{"formula": "2H-WSe₂", "sg": "#194", "case": "+1% equibiaxial strain in (0001)", "xc": "PBE+D3(BJ)", "out-of-plane strain ε_⊥ for the (0001) orientation [%]": -0.379}
{"formula": "tungsten chloride (WCl₆)", "sg": "#229", "xc": "LDA", "remark": "doubtful: it includes the strain energy of another functional's geometry", "E_f [eV per atom]": -1.0, "experimental value": "WCl6 (R-3): formation enthalpy -593.7 kJ/mol, or -0.879 eV/atom (298.15 K)"}
{"formula": "wurtzite AlN", "sg": "#186", "case": "-0.8% uniaxial deformation along [0001]", "xc": "PBE", "cell parameter a [Å]": 3.141, "cell parameter along the c axis [Å]": 4.988, "density ρ [g/cm³]": 3.194, "mean nearest-neighbor separation [Å]": 1.905, "shortest N–X distance (X in the first shell) [Å]": 1.905, "maximum first-shell N–neighbour separation r_max [Å]": 1.912, "experimental value": "unstrained AlN (P63mc): a = 3.112, c = 4.98 Å, density 3.25 g/cm³ (ceramic)"}
{"formula": "FeCl2", "case": "sheet", "xc": "r2SCAN", "magnetic moment per atom [Bohr magnetons per atom]": 1.3}
{"formula": "BN", "sg": "#194", "case": "+2.4% equibiaxial strain in (0001)", "xc": "optB88-vdW", "volume per atom [Å^3/atom]": 9, "experimental value": "unstrained BN (P63/mmc): volume 9.04 Å³/atom (diffraction)"}
{"formula": "marcasite-type RuSb₂", "sg": "#58", "xc": "WC", "computed VBM–CBM gap [eV]": 0.0, "experimental value": "band gap 0.3 eV (powder, 300 K, thermal activation of conductivity)"}
{"formula": "bismuth indium gallium oxide (Bi₂InGaO₆)", "sg": "#187", "xc": "HSE06@PBE", "computed VBM–CBM gap [eV]": 2.3}
{"formula": "P₂Se₅", "sg": "#43", "case": "(100) plane strained biaxially by +2.4%, remaining dimensions unchanged", "xc": "PBEsol", "electron effective mass m* [mₑ]": 0.55}
{"formula": "Ti-Ni-Al compound Ti₃Ni₃Al₂", "sg": "#6", "xc": "PBE", "remark": "doubtful: it includes the strain energy of another functional's geometry", "E_f [eV per atom]": -0.4}
{"formula": "scandium gallium aluminum nitride (ScGaAlN₃)", "sg": "#156", "xc": "GW (G0W0@PBE)", "computed minimum direct band gap [eV]": 3.206}
{"formula": "fcc W", "xc": "PBE", "electronic density of states near the Fermi level (within about 0.2 eV) [states/eV per atom]": 1.300, "Fermi-surface average of v_F [10⁵ m/s]": 4.684}
{"formula": "Na₂CO₃", "sg": "#12", "case": "-0.75% equibiaxial strain in (001)", "xc": "PET-OMat-S+D3(BJ) (machine-learned potential)", "volume per atom [Å^3/atom]": 11, "experimental value": "unstrained Na2CO3 (C2/m): volume 11.39 Å³/atom (110 K, diffraction)"}
{"formula": "barium bismuth telluride (BaBi₂Te₄)", "case": "two-dimensional crystal", "xc": "HSE03", "computed minimum direct band gap [eV]": 1.796}
{"formula": "lanthanum lutetium oxide (LaLuO₃)", "sg": "#12", "case": "-1.5% uniaxial deformation along [010]", "xc": "PBE", "volume per atom [Å^3/atom]": 15}
{"formula": "TaNbCN", "sg": "#156", "xc": "PET-MAD-S 1.6 (machine-learned potential)", "volume per atom [Å^3/atom]": 14}
{"formula": "ruthenium germanide (RuGe₂)", "sg": "#64", "case": "(001) plane strained biaxially by +2%, remaining dimensions unchanged", "xc": "r2SCAN", "electronic density of states near the Fermi level (within about 0.4 eV) [states/eV per atom]": 0.581, "ΔE vs. the undeformed cell [meV per atom]": 12.28, "avg. in-plane stress (+ = tension) [GPa]": 6.062}